crystal & space group & case & theory & remark & result & measured \\
\hline
tetragonal lithium zinc germanate & #82 & - & HSE06 & - & formation enthalpy -1.94 eV/atom & - \\
monoclinic NaPt2AlO6 & #12 & - & r2SCAN+rVV10 & - & shear elastic modulus 44 GPa; E 110 GPa & - \\
monoclinic Li2CdCl4 & #11 & - & r2SCAN+rVV10 & - & volume 21.7 Å³ per atom & - \\
alpha-ZrSi & Pnma & - & PBE & - & compression modulus 143 GPa & - \\
tetragonal Rb2HgPdCl6 & #139 & - & HSEsol & - & net magnetic moment μ 0.00 Bohr magnetons per atom & - \\
cubic La3Zn & #221 & (2 1 1)-oriented surface & r²SCAN & perhaps lowered by a distortion & surface energy γ 0.74 J m-2 & - \\
orthorhombic MgMn3Te4 & #43 & - & r2SCAN+rVV10 & - & calculated smallest direct gap 1.15 eV & - \\
CaSO4 & Cmcm & - & r²SCAN & - & volume 13.8 Å³ per atom & volume 12.71 Å³/atom (diffraction) \\
tetragonal LiSiBO4 & #82 & - & PET-MAD, Reuss's bound at 300 K, on a structure that the potential relaxed and DFT didn't & - & Reuss-averaged bulk modulus BR at room temperature (ML potential) 88.6 GPa & - \\
Fe5Co2Ga & P4/mmm & - & r²SCAN & - & net magnetic moment μ 2.17 Bohr magnetons per atom & - \\
PrIr2O6 & P-31m & - & PBE & - & volume 13.7 Å³ per atom & - \\
orthorhombic YBeScO4 & #62 & - & HSE06 & - & calculated energy gap 6.19 eV & - \\
triclinic Sc9Ni2Sb9 & #2 & spin polarization neglected & r²SCAN & - & volume 23.6 Å³ per atom & - \\
orthorhombic K2PdBr3F & #38 & - & r2SCAN+rVV10 & - & formation enthalpy -1.58 eV/atom & - \\
triclinic MnSb2F12 & #2 & - & r2SCAN+U+rVV10 & - & net magnetic moment μ 0.00 Bohr magnetons per atom & - \\
orthorhombic Li6TeS2 & #71 & - & PBE & - & calculated energy gap 2.49 eV & - \\
orthorhombic CaPt(CN)2 & #38 & compare: mixture & PBEsol & - & Eg (PBEsol) 0.16 eV & - \\
orthorhombic ReOsB6 & #44 & - & PBE & - & net magnetic moment μ 0.00 Bohr magnetons per atom & - \\
rhombohedral RbLuV2O7 & #146 & - & r²SCAN & - & shear elastic modulus 26 GPa; E 59 GPa & - \\
ErSF & P4/nmm & - & PBE & - & crystallographic density Dx 7.58 g/cm³; energy relative to the most stable decomposition products 14 meV per atom & density 7.63 g/cm³ (tetragonal PbFCl type, X-ray density) \\
monoclinic Ta2O4TeI & #6 & - & r²SCAN & - & formation enthalpy -2.27 eV/atom & - \\
orthorhombic distrontium germanide & - & - & PBE & - & volume 34.2 Å³ per atom & volume 33.67 Å³/atom (diffraction) \\
Ce2SbN & R-3m & - & r²SCAN & - & net magnetic moment μ 0.00 Bohr magnetons per atom & - \\
triclinic Bi2SiTeO8 & #2 & - & r²SCAN & - & calculated smallest direct gap 3.11 eV & - \\